Crystal  Space group  Case  Method  Remark  Result  experiment
orthorhombic Li2CrO4 (lithium chromate)  Cmcm, #63  vanadium atom occupying a Cr lattice site, 25% V-doped  PBEsol+U  -  M_tot per cell 0.998 μ_B; largest on-site spin moment 0.279 μ_B  -
orthorhombic LaPt2GeSi  Pmm2, #25  -  PBEsol  -  compression modulus 150 GPa  -
trigonal PtSeTe  P3m1, #156  -  PBE  doubtful  N(E) within ~0.4 eV of EF 0.325 states/eV per atom  -
trigonal In3P2As(11-20) surface  P3m1, #156  t_film = 8.4 Å  PBEsol  -  theoretical VBM–CBM gap 1.12 eV  -
MnP-type rhodium germanide(001) surface  -  t_film = 13.0 Å  vdW-DF-cx  -  theoretical VBM–CBM gap 0.00 eV  bulk RhGe (B31 (MnP type), Pnma): band gap = 0 eV (a metal, no gap)
orthorhombic PbTiO3 (PTO)  Cmm2, #35  In_Ti, biaxial ε∥ = -0.5% on (110), 16.7% In  PBEsol  -  theoretical largest energy gap near the Fermi level 1.993 eV; theoretical energy gap between occupied and unoccupied states 0.000 eV  -
fluorite-type cobalt disilicide(111) surface  -  t_film = 12.3 Å  PET-OMat-S (machine-learned potential)  -  surface energy per unit area 1.29 J/m²  -
tetragonal ThCl4 (thorium(IV) chloride)  I41/amd, #141  (110) slab, t_film = 17.9 Å  r2SCAN+rVV10  doubtful: it includes the strain energy of another functional's geometry  surface energy per unit area 0.43 J/m²  -
rock-salt indium(III) arsenide(001) surface  -  t_film = 14.4 Å  PBE  -  mean NN distance 2.829 Å; film thickness measured between the outermost atomic centers 11.66 Å; shortest interatomic distance d_min 2.764 Å  -
rhombohedral ZnHfO3(11-20) surface  R3c, #161  t_film = 7.9 Å  PBEsol  -  theoretical VBM–CBM gap 2.92 eV  -
rhombohedral bismuth(III) selenide  -  free-standing 2D crystal, 3-layer stack  HSE06@PBE  -  theoretical VBM–CBM gap 0.89 eV  Bi2Se3 (tetradymite-type layered, R-3m): optical gap = 0.58 eV (few layers, film, 4 layers, optical absorption)
monoclinic ordered CrTiHf0.5Zr0.5N3  C2, #5  -  r2SCAN  doubtful: it includes the strain energy of another functional's geometry  ΔH_mix relative to CrTiZrN3 (Imm2) and CrTiHfN3 (Imm2) -0.005 meV per atom  -